DFT results

AlInMnNi (#99), superlattice with 3/3 periodicity by DFT-PBE => net spin moment 0.66 μ_B/atom
cubic perovskite SrZrO3 by GLLB-SC (remark: doubtful) => hole effective mass (harmonic mean over directions) 1.575 m_0
InSbTe3, sheet, two layers, parallel, Te over Sb by PBE+D3(BJ) => lattice parameter a 4.247 Å, avg. NN distance rNN 2.978 Å, thickness t measured between outermost atomic centres 17.15 Å, centre-to-centre interlayer spacing 10.01 Å
CsRbSnCl6 (F-43m), 1 + 1 superlattice by DFT (LDA) => average electron effective mass 0.48 m_0
Li4Hf2TaV (#25), superlattice with 2/2 periodicity by DFT-PBE (remark: doubtful: it includes the strain energy of another functional's geometry) => E_form 0.39 eV atom⁻¹
paraelectric LiNbO3 by SevenNet-0 (machine-learned potential) => cell volume per atom 11.2 Å³/atom; vs measured: volume = 10.29 Å³/atom (diffraction)
InGaSeTe, 2D form, double layer, 180° relative rotation, Te facing a hollow of the other layer by HSEsol => calculated smallest valence-to-conduction band gap at the same k-point 1.620 eV
CuAu-ordered GaP0.5As0.5 by PET-OMAD-S (machine-learned potential) => C44 53.20 GPa, Hill-averaged Poisson ratio 0.261, empirical Vickers hardness estimate 6.121 GPa, vL (polycrystal) 5.130 km/s, transverse acoustic velocity vT in polycrystalline form 2.916 km/s, θD^el 347.8 K
Cd2ZnSeSTe (#31), superlattice with 2/2 periodicity by DFT-PBE => E_form -0.55 eV atom⁻¹
4H-ZnS (#186) by PBE+D3(BJ) => calculated band gap 2.21 eV; vs measured: band gap = 3.85 eV (4H)
Mn2NiCuSb2 (#115) by SevenNet-0 (machine-learned potential) => C44 21.02 GPa
ordered Hf1.5Zr1.5O (#149), superlattice with 2/2 periodicity by DFT-PBEsol => cell volume per atom 17.0 Å³/atom
SnSb (#191), superlattice with 3/3 periodicity by SevenNet-0 (machine-learned potential) => cell volume per atom 28.9 Å³/atom; vs measured: SnSb (Fm-3m): volume = 28.79 Å³/atom (diffraction)
Y2TaNbO8 (P-4m2), 2 + 2 superlattice by DFT-PBE => E_form -3.17 eV atom⁻¹
NbMoAs2 (#11) by DFT-PBE => cell volume per atom 17.3 Å³/atom
GaSe, sheet, two layers, turned 180°, Se over Se by r2SCAN+D3(BJ) => calculated smallest valence-to-conduction band gap at the same k-point 2.163 eV
B2CTe, 2D form by DFT (LDA) => E_form 0.83 eV atom⁻¹
ZrS2, 2D form by MACE-MPA-0+D3(BJ) (machine-learned potential) => E_form -1.53 eV atom⁻¹
Gd2LaYO6 (#156), superlattice with 1/1 periodicity by SevenNet-l3i5 (machine-learned potential) => E_form -3.44 eV atom⁻¹
ordered KCl0.5Br0.5 (#166) by DFT (LDA) => cell volume per atom 30.2 Å³/atom
C15 ZrFe2 (Fd-3m) by DFT-PBEsol => E_form -0.31 eV atom⁻¹; vs measured: formation enthalpy = -75 kJ/mol (298.15 K, value recommended from a review of earlier thermodynamic measurements)
low-cristobalite GaPO4 by DFT (LDA) => average electron effective mass 0.51 m_0
Bi2Se2Te, sheet by PBE0@PBE => calculated band gap 2.31 eV
PbBi2Te4, 2D form, bilayer, 0° twist, Te over deeper-lying Te by hybrid DFT (HSE06) => calculated smallest valence-to-conduction band gap at the same k-point 0.956 eV
ordered FeSe0.5Te0.5 (#187) by DFT (r2SCAN) (remark: doubtful: it includes the strain energy of another functional's geometry) => E_form 0.04 eV atom⁻¹
CrFeTe2 (#59), superlattice with 2/2 periodicity by SevenNet-l3i5 (machine-learned potential) => E_form 0.01 eV atom⁻¹
3C-GaP by GFN1-xTB (tight binding) => cell volume per atom 22.5 Å³/atom; vs measured: volume = 20.24 Å³/atom (diffraction)
Li2MgAg (#123), superlattice with 1/1 periodicity by vdW-DF (remark: doubtful: it relaxed to a cell whose proportions differ from the given one's by over 8%) => E_form -0.18 eV atom⁻¹
TaO2F (#123) by DFT-PBEsol (remark: doubtful) => hole effective mass (harmonic mean over directions) 1.732 m_0
CdHgZn2S2Se2 (#156), superlattice with 2/2 periodicity by DFT-PBEsol => hole effective mass (harmonic mean over directions) 0.223 m_0
Ca2AsH (#123) by MACE-MPA-0 (machine-learned potential) => cell volume per atom 21.9 Å³/atom
Pt3PdSi2Ge2 (#6), superlattice with 1/1 periodicity by DFT (r2SCAN) => E_form -0.55 eV atom⁻¹